Simulation summary

| crystal | space group | case | experimental value | method | remark | calculated band-gap energy [eV] |
|---|---|---|---|---|---|---|
| trigonal In<sub>2</sub>AlP<sub>2</sub>As | #156 | at 3 GPa | - | PBEsol | - | 0.79 |
| rhombohedral ordered Cd<sub>0.6</sub>Hg<sub>0.4</sub>S<sub>0.6</sub>Se<sub>0.4</sub> | #160 | -1.5% biaxial strain in the (0001) plane | - | HSE06+D3(BJ) | - | 0.61 |
| triclinic bismuth antimonate | #2 | at 5 GPa | - | r2SCAN+rVV10+SOC | - | 2.55 |
| hexagonal MoTaTe<sub>4</sub> | #187 | -2% biaxial strain in the (0001) plane | - | PBEsol | - | 0.00 |
| rutile SnO2 | P42/mnm | -2% uniaxial strain along [001] | unstrained SnO2 (rutile, P42/mnm): band gap 3.7 eV (0 K) | GLLB-SC | - | 3.18 |
| monoclinic indium(III) iodide | #14 | -3% biaxial strain in the (001) plane | unstrained InI3 (P21/c): band gap 2.71 eV (powder, diffuse reflectance) | HSE06@PBE | - | 2.96 |
| monoclinic TiVO<sub>4</sub> | #11 | -3% uniaxial strain along [010] | - | PBEsol | doubtful: the gap is so narrow that the bands may be crossed or inverted | 0.09 |
| trigonal GaBPAs | #156 | -2.4% biaxial strain in the (0001) plane | - | r²SCAN | - | 0.00 |
| rhombohedral Li<sub>3</sub>Ag<sub>3</sub>Sn<sub>2</sub> | #160 | +1% uniaxial strain along [1-100] | - | r²SCAN | - | 0.00 |
| 3C-aluminum nitride | - | - | band gap 5.34 eV (zinc blende, indirect) | GW (G₀W₀@LDA) | - | 4.84 |
| periclase (magnesium oxide) | - | -1.2% biaxial strain in the (001) plane | unstrained MgO (rock-salt, Fm-3m): band gap 7.8 eV (approximate) | GW (G₀W₀@PBEsol) | - | 7.07 |
| BaMgTe2O7 | Ama2 | +3% uniaxial strain along [100], other dimensions held | - | LDA | - | 1.94 |
| tetragonal magnesium titanate | #99 | - | MgTiO3 (R-3): band gap 3.7 eV (298 K) | GW (G₀W₀@PBE) | - | 4.67 |
| trigonal Ga<sub>2</sub>AlSbAs<sub>2</sub> | #156 | - | - | WC | - | 0.00 |
| InGaSe2 | R3m | - | - | r2SCAN+D3(BJ) | - | 0.88 |
| cubic Ba<sub>2</sub>ZrSnO<sub>6</sub> | #225 | - | BaZr0.5Sn0.5O3 (alloy, Pm-3m): band gap 4.2 eV (UV-vis diffuse reflectance at room temperature) | vdW-DF-C09 | - | 3.95 |
| monoclinic HfSSe | #10 | -1.5% biaxial strain in the (100) plane | - | PBE+D3(BJ) | - | 0.16 |
| zinc blende gallium nitride | - | - | band gap 3.27 eV (zinc-blende, approximate value) | HSE06 | - | 2.59 |
| Bi<sub>2</sub>Te<sub>2</sub>Se | - | sheet, +2% biaxial strain in its plane | - | HSE06@PBE | - | 1.15 |
| tetragonal ordered Hf<sub>0.5</sub>Zr<sub>0.5</sub>O<sub>2</sub> | #115 | - | - | B3LYP | - | 6.20 |
| orthorhombic HfW<sub>3</sub>N<sub>4</sub> | #65 | - | - | LDA | - | 0.00 |
| tetragonal Hf<sub>2</sub>Ge | #140 | +1.5% biaxial strain in the (100) plane | unstrained Hf2Ge (I4/mcm): band gap 0 eV (metallic, no gap) | PBEsol | - | 0.00 |
| spinel zinc thiochromite | - | -2.4% biaxial strain in the (001) plane, other dimensions held | - | PBE | - | 0.00 |
| orthorhombic In<sub>6</sub>P<sub>5</sub>As | #21 | +2.4% biaxial strain in the (001) plane | - | r²SCAN | - | 0.59 |